{"formula": "CuHg₂InTeS₃", "sg": "P1, #1", "xc": "MACE-MPA-0 (machine-learned potential)", "V/N [A^3/atom]": 26.7}
{"formula": "W2MoGeC4", "sg": "P3m1", "xc": "HSE06", "V/N [A^3/atom]": 12.4}
{"formula": "ordered Mg₀.₆Hg₀.₄S₀.₂Se₀.₈", "sg": "R3m, #160", "xc": "BEEF-vdW", "V/N [A^3/atom]": 28.1}
{"formula": "tetragonal rutile SnO₂", "case": "+0.75% biaxial strain parallel to (100)", "xc": "r2SCAN", "V/N [A^3/atom]": 12.2, "experiment": "unstrained SnO2 (P42/mnm): volume 11.92 Å³/atom (diffraction)"}
{"formula": "Mg3PtSi3Ge2", "sg": "P-62m", "xc": "HSE06", "V/N [A^3/atom]": 17.1}
{"formula": "Al₇P₄As₂Sb", "sg": "R3m, #160", "xc": "PET-OMat-S (machine-learned potential)", "V/N [A^3/atom]": 22.8}
{"formula": "Cs₂MoO₂S₂", "sg": "C2/c, #15", "xc": "PBEsol", "V/N [A^3/atom]": 28.2}
{"formula": "Ti3Se2S4", "sg": "C2/m", "case": "at 4 GPa", "xc": "rVV10", "V/N [A^3/atom]": 19.0}
{"formula": "Sn₂Ge₉Si", "sg": "P3m1, #156", "xc": "HSE06", "V/N [A^3/atom]": 24.6}
{"formula": "cesium barium antimonide CsBaSb", "sg": "P4/nmm, #129", "xc": "LDA", "V/N [A^3/atom]": 47.4}
{"formula": "Cd-Pd-Au compound CdPdAu₆", "sg": "I4/mmm, #139", "case": "at 4 GPa", "xc": "PBEsol", "V/N [A^3/atom]": 16.5}
{"formula": "PbO2", "sg": "Pnma", "xc": "SevenNet-0 (machine-learned potential)", "V/N [A^3/atom]": 14.1, "experiment": "PbO2 (P42/mnm): volume 13.88 Å³/atom (diffraction)"}
{"formula": "half-Heusler LiAlGe", "xc": "PBEsol", "V/N [A^3/atom]": 17.6, "experiment": "volume 17.81 Å³/atom (293 K, diffraction)"}
{"formula": "Ga₃P₂Sb", "sg": "I4̄m2, #119", "case": "at 3 GPa", "xc": "N12", "V/N [A^3/atom]": 21.6}
{"formula": "thallium silicide Tl₆Si₅", "sg": "R3̄c, #167", "xc": "PBEsol", "V/N [A^3/atom]": 25.1}
{"formula": "Li-Ce-Bi compound Li₃CeBi₂", "sg": "P3̄m1, #164", "case": "-1.5% biaxial strain parallel to (101̄0)", "xc": "PBEsol", "V/N [A^3/atom]": 22.5, "experiment": "unstrained Li3CeBi2 (P-3m1): volume 23.63 Å³/atom (200 K, diffraction)"}